First-principles data

BEEF-vdW run on Sc2ZnAl3 (R-3m) finished: mean atomic volume = 17.8 Å^3/atom
SCAN run on Ag2GeSiS4 (Fmm2) finished: mean atomic volume = 21.4 Å^3/atom
MS-PBEl run on TlYGeI6 (P312, trigonal) finished: mean atomic volume = 46.3 Å^3/atom
PET-OMat-S (machine-learned potential) run on AlN (R3m, rhombohedral) finished: mean atomic volume = 10.7 Å^3/atom; vs experiment: AlN (P63mc): volume = 10.43 Å³/atom (diffraction)
HSE06 hybrid DFT run on Ba2SrZn (P4mm) finished: mean atomic volume = 48.1 Å^3/atom
mBEEF run on CaBa3SbTe2Cl (Immm, orthorhombic) finished: mean atomic volume = 40.5 Å^3/atom
EAM (force field) run on Cu8Ni3Co (P-3m1, trigonal) finished: mean atomic volume = 11.5 Å^3/atom
r2SCAN meta-GGA run on Ni4Pt3PdGe2Si2 (I4mm, tetragonal) finished: mean atomic volume = 13.1 Å^3/atom
DFT-LDA run on Cu2GeS3 (Imm2, orthorhombic) finished: mean atomic volume = 17.5 Å^3/atom
DFT (PBEsol) run on InZr2N (R3m, rhombohedral) finished: mean atomic volume = 17.0 Å^3/atom
DFT (PBEsol) run on AgMgSb (F-43m, cubic) finished: mean atomic volume = 22.6 Å^3/atom; vs experiment: AgMgSb (I-4c2): volume = 22.27 Å³/atom (diffraction)
DFT (PBEsol) run on L12 Rh3Ta finished: mean atomic volume = 14.2 Å^3/atom; vs experiment: volume = 14.38 Å³/atom (diffraction)